DFT results

According to DFT (PBE), rhombohedral dicesium oxide (R-3m, no. 166) has an atomic volume of 39.3 A^3/atom. When Cs2O (R-3m) is measured, the volume is 33.10 Å³/atom (diffraction). According to DFT (PBEsol), hexagonal HfWN2 (P-6m2, no. 187) has an atomic volume of 10.8 A^3/atom. At the DFT (PBEsol) level, tetragonal Ru2Fe4CoNi5 (I4mm, no. 107) shows an atomic volume of 11.2 A^3/atom. According to DFT (PBEsol), AlInSb2 (P-4m2) has an atomic volume of 31.8 A^3/atom. At the MACE-MPA-0+D3(BJ) (machine-learned potential) level, titanium(IV) oxide-II shows an atomic volume of 10.4 A^3/atom. Measurements on TiO2 (P42/mnm) find a volume of 10.39 Å³/atom (diffraction). According to DFT (PBE), Ga3NAs2 (I-4m2) has an atomic volume of 19.2 A^3/atom. According to PBEsol+D3, MgCdCl4 (C2/m) has an atomic volume of 22.6 A^3/atom. At the PET-OMat-S (machine-learned potential) level, rhombohedral Mo2As2O (R-3m, no. 166) (remark: doubtful: it relaxed to a cell whose proportions differ from the given one's by over 8%) shows an atomic volume of 23.4 A^3/atom. At the PET-OMat-S (machine-learned potential) level, tetragonal MoSiC2 (P-4m2, no. 115) shows an atomic volume of 11.7 A^3/atom. According to DFT (PBE), orthorhombic TaWN2 (Pmc21, no. 26) has an atomic volume of 10.6 A^3/atom. According to SevenNet-0 (machine-learned potential), AuCd3 (Pm-3m) has an atomic volume of 20.6 A^3/atom. In experiments on AuCd3 (P63cm), the volume is 20.38 Å³/atom (diffraction). According to r2SCAN meta-GGA, rock-salt BaO (Fm-3m) has an atomic volume of 21.8 A^3/atom. At the DFT (PBE) level, cubic MgZn3Te4 (P-43m, no. 215) shows an atomic volume of 30.7 A^3/atom. At the rev-vdW-DF2 level, rock-salt scandium monosulphide (Fm-3m, no. 225) shows an atomic volume of 17.4 A^3/atom. Measurements on it find a volume of 17.23 Å³/atom (diffraction). According to MACE-MPA-0 (machine-learned potential), triclinic In6GaB2Al3Sb12 (P1, no. 1) has an atomic volume of 30.8 A^3/atom. According to DFT (PBE), hexagonal CaMg2S3O12 (P63/m, no. 176) has an atomic volume of 13.0 A^3/atom.